DFT results

Calculations on Mg2CuGeO4 (Cm) (-0.75% uniaxial strain along [001]) with optB88-vdW yield an atomic volume of 10.6 Å³ per atom.

Calculations on monoclinic ordered Ge₀.₂₅Si₀.₇₅O₂ (C2, No. 5) with DFT-r2SCAN yield an atomic volume of 14.4 Å³ per atom.

Calculations on hcp Ag (+0.5% [0001] uniaxial strain) with DFT-PBE yield an atomic volume of 17.9 Å³ per atom. Experimentally, unstrained Ag (P63/mmc) has a volume of 17.81 Å³/atom (diffraction).

With DFT (LDA), we obtain for tetragonal SnCuO₂ (P4mm, No. 99) (remark: doubtful: it relaxed to a cell whose proportions differ from the given one's by over 8%) an atomic volume of 13.6 Å³ per atom.

With PBE+D3, we obtain for orthorhombic Cu₃AsP₂Cl₂ (Fmm2, No. 42) an atomic volume of 20.1 Å³ per atom.

Calculations on NiZnSb (F-43m) (+1% uniaxial strain along [111]) with PET-MAD-S 1.6 (machine-learned potential) yield an atomic volume of 17.1 Å³ per atom.

With DFT-PBEsol, we obtain for GaAlBi2 (P3m1) (-3% uniaxial strain along [0001]) an atomic volume of 31.3 Å³ per atom.

Calculations on trigonal CeLaO₃ (P3m1, No. 156) with CHGNet 0.3.0 (machine-learned potential) yield an atomic volume of 16.0 Å³ per atom.

With DFT (LDA), we obtain for rhombohedral GeTe (ε_biax = +1.6% in the (112̄0) plane) an atomic volume of 26.7 Å³ per atom. When unstrained GeTe (Fm-3m) is measured, the volume is 27.16 Å³/atom (diffraction).

With DFT-PBE, we obtain for rhombohedral AlBiO₃ (R3̄c, No. 167) an atomic volume of 11.1 Å³ per atom.

With DFT-PBE, we obtain for cubic ordered Mg₀.₅Zn₀.₅In₂O₄ (F4̄3m, No. 216) an atomic volume of 13.2 Å³ per atom.

With DFT (LDA), we obtain for orthorhombic Hf₄CN₃ (Cmmm, No. 65) an atomic volume of 11.3 Å³ per atom.